Calculated properties

| formula | space group | system | functional | result | expt. |
|---|---|---|---|---|---|
| MnGa₄ | Pnnm, No. 58 | double counting: following, bands: pbesol, kelvin: 600 | PBEsol+DMFT at 600 K, paramagnetic | paramagnet's gap by DMFT 0.0 eV; paramagnet's largest lasting local moment along one axis by DMFT 4.38 μB; largest instantaneous local moment along one axis by DMFT 4.462 μB | MnGa4 (Im-3m): band gap 0 eV (a metal, no gap) |
| Ti3Ir3Al2 | R3m | - | r2SCAN meta-GGA | volume 14.6 Å³/atom | - |
| SrZn₂N₂ | P3̄m1, No. 164 | (011̄1) facet | r2SCAN meta-GGA | surface energy 0.94 J/m2 | - |
| ordered MgSiAs₁.₅P₀.₅ | C2, No. 5 | - | r2SCAN meta-GGA | formation energy -0.45 eV/atom | - |
| Bi₂O₂S | Pnnm, No. 58 | - | HSE06 hybrid DFT | calculated least direct gap 1.94 eV | - |
| LaTi₂Pd₂ | C2/m, No. 12 | - | r2SCAN meta-GGA | magnetic moment 0.00 μB/atom | - |
| Cu₂NiO₃ | Pmmn, No. 59 | - | r2SCAN+U | volume 9.8 Å³/atom | - |
| Mg₆Ni₁₆As₇ | Fm3̄m, No. 225 | - | r2SCAN meta-GGA | volume 12.9 Å³/atom | - |